Calculations on TaRe₂₄Ga₄ (I4̄3m, #217) with r²SCAN yield a density of 18.70 g/cm³, an energy above competing phases of 57 meV/atom, a cohesive energy of 6.92 eV/atom and a states at Fermi level of 0.55 per eV per atom. Calculations on a K₂HgSiO₄(101) slab (I4̄, #82) with r²SCAN yield a surface energy of 0.59 J/m². Calculations on Sr5Ni8Co10O36 (P-1) with r2SCAN+U yield an energy of formation of -1.45 eV per atom. Calculations on the (31-2) surface of Sc4TaC4 (C2/m) with r²SCAN yield a work function of 3.55 eV. With r²SCAN, we obtain for Sc₆UN₈ (Fm3̄m, #225) an energy of formation of -1.88 eV per atom. With RPBE, we obtain for an YNi₂Zn₃(303̄1) slab (P6/mmm, #191) an adsorption energy of whole N2 in RPBE of -0.51 eV. Calculations on Cu₅InSi₂Se₈ (P1, #1) with r2SCANh yield a theoretical band gap of 0.65 eV. Calculations on ScRu₂Al (Fm3̄m, #225) with r²SCAN yield a shear modulus of 75 GPa and a Young's modulus of 197 GPa. With r²SCAN, we obtain for Li₂La₆Y₂Si₆O₂₄(O₂) (P1̄, #2) a net moment of 0.00 μB per atom. With r²SCAN, we obtain for Ti₅PbC₄ (P6₃/mmc, #194) an energy of formation of -0.87 eV per atom. Calculations on AgCuZnGeS₄ (I4̄, #82) with HSE yield a net moment of 0.00 μB per atom. With r²SCAN, we obtain for a Mg₁₁BeSnSi₁₁As₂₄(101̄) slab (P1, #1) a surface energy of 0.80 J/m². Calculations on an ordered Ge₀.₁₂₅Si₀.₈₇₅(112̄3) slab (R3̄m, #166) with r²SCAN (remark: may be polar) yield a surface energy of 1.46 J/m². Calculations on Sc2HfO5 (Cmc21) with HSE yield a theoretical least direct gap of 6.58 eV. Calculations on the (010) surface of Na15W4O20 (P-1) (on: anion) with r2SCAN+U yield an adsorption energy of H on an anion of -2.41 eV. Calculations on Fe₄CoAs₂Se₂ (Cm, #8) with r²SCAN yield a net moment of 1.45 μB per atom. With r²SCAN, we obtain for a TiTaFeCoAs₂(201̄) slab (P2₁/m, #11) a work function of 4.16 eV. With HSE, we obtain for CsSe₄S₅ (P1̄, #2) a theoretical least direct gap of 1.33 eV. With r2SCAN+U, we obtain for Cu₃Ta₇O₁₉ (P6₃/m, #176) an energy of formation of -2.78 eV per atom. With r²SCAN, we obtain for Ta (Im-3m) a shear modulus of 66 GPa and a Young's modulus of 180 GPa. When it is measured, the shear modulus is 68.9 GPa (293 K, isotropic aggregate) and the Young's modulus is 180 GPa (grade Ta-GS). With r²SCAN, we obtain for BaMg₂Pt₃ (P6/mmm, #191) a shear modulus of 47 GPa and a Young's modulus of 121 GPa. Calculations on YbCo₂Si₂ (I4/mmm, #139) with r²SCAN yield a mean energy of a set of vacancies of 2.50 eV. With r2SCAN+rVV10, we obtain for BaAl₂Te₄ (I422, #97) a volume of 35.2 Å³ per atom. In experiments on BaAl2Te4 (P4/nbm), the volume is 34.77 Å³/atom (diffraction). With r2SCAN+rVV10, we obtain for AgRh3V2O10 (R-3m) a net moment of 0.00 μB per atom.